- tetragonal scandium hafnium arsenide Sc₂HfAs₃ (#139): PET-OMat-S (machine-learned potential) (remark: without LO-TO splitting) highest zone-center phonon frequency 244 cm⁻¹
- Mg2TaSe3 (P-3m1): LDA (remark: without LO-TO splitting) highest zone-center phonon frequency 327 cm⁻¹
- Mo5Fe (C2/m): MACE-MPA-0 (machine-learned potential) (remark: without LO-TO splitting) highest zone-center phonon frequency 228 cm⁻¹
- monoclinic Ru-Cu-Al compound Ru₃Cu₂Al₅ (#10): PET-OMat-S (machine-learned potential) (remark: without LO-TO splitting) highest zone-center phonon frequency 402 cm⁻¹
- monoclinic Fe-Co-Rh compound FeCo₂Rh (#12): PET-OMat-S (machine-learned potential) (remark: without LO-TO splitting) highest zone-center phonon frequency 271 cm⁻¹
- VMnIr2 (P4/mmm): MACE-MPA-0 (machine-learned potential) (remark: without LO-TO splitting) highest zone-center phonon frequency 219 cm⁻¹
- chromium selenide CrSe₂, sheet: PBEsol (remark: not the ground state; without LO-TO splitting) highest zone-center phonon frequency 265 cm⁻¹
- Ga2TeS (P4/mmm): PBEsol (remark: without LO-TO splitting) highest zone-center phonon frequency 192 cm⁻¹
- rhombohedral C1 O2 (#167), under an applied pressure of 4 GPa: rVV10 (remark: without LO-TO splitting) highest zone-center phonon frequency 2335 cm⁻¹ [experiment: C1 O2 (alpha-C1 O2 (cubic), Pa-3): highest zone-centre phonon = 2344 cm⁻¹ (film, 65 K, infrared transmission spectroscopy)]
- monoclinic cadmium lead oxide Cd₂Pb₃O₈ (#12): PET-OMat-S (machine-learned potential) (remark: without LO-TO splitting) highest zone-center phonon frequency 541 cm⁻¹
- cubic cobalt copper antimonide CoCuSb (#216): PBEsol (remark: without LO-TO splitting) highest zone-center phonon frequency 232 cm⁻¹
- rhombohedral Al4 As4 In1 Sb1 (#160): MACE-MPA-0 (machine-learned potential) (remark: without LO-TO splitting) highest zone-center phonon frequency 343 cm⁻¹
- tetragonal Br2 Cl4 Cs1 Mn1 Na1 (#119): PET-OMat-S (machine-learned potential) (remark: without LO-TO splitting) highest zone-center phonon frequency 328 cm⁻¹
- Al4TeSe5 (C2): PBEsol (remark: without LO-TO splitting) highest zone-center phonon frequency 353 cm⁻¹
- C5Cl2BrI2N (P21/c): r2SCAN+D3(BJ) (remark: without LO-TO splitting) highest zone-center phonon frequency 1505 cm⁻¹
- monoclinic C₁₀H₁₀Br₆IN₂P (#12): r2SCAN+D3(BJ) (remark: without LO-TO splitting) highest zone-center phonon frequency 3209 cm⁻¹
- Rh7Tl (Fm-3m): PBEsol (remark: without LO-TO splitting) highest zone-center phonon frequency 247 cm⁻¹
- rhombohedral Mg2 S2 Te3 Zn3 (#160): PET-MAD-S 1.6 (machine-learned potential) (remark: without LO-TO splitting) highest zone-center phonon frequency 333 cm⁻¹
- tetragonal Hf-Ga compound Hf₃Ga₂ (#127): SevenNet-l3i5 (machine-learned potential) (remark: without LO-TO splitting) highest zone-center phonon frequency 257 cm⁻¹
- monoclinic S5 Se2 Sn7 (#12): MACE-MPA-0 (machine-learned potential) (remark: without LO-TO splitting) highest zone-center phonon frequency 224 cm⁻¹
- LaNi2Al2 (P4/nmm): SevenNet-0 (machine-learned potential) (remark: without LO-TO splitting) highest zone-center phonon frequency 322 cm⁻¹
- orthorhombic Cu3 O2 Pb1 Se2 (#42): SevenNet-l3i5 (machine-learned potential) (remark: without LO-TO splitting) highest zone-center phonon frequency 613 cm⁻¹
- monoclinic potassium barium cadmium selenide K₂BaCd₂Se₄ (#12): PET-OMat-S (machine-learned potential) (remark: without LO-TO splitting) highest zone-center phonon frequency 190 cm⁻¹
- cubic sodium cadmium lead antimonide NaCdPbSb (#216): MACE-MPA-0 (machine-learned potential) (remark: without LO-TO splitting) highest zone-center phonon frequency 126 cm⁻¹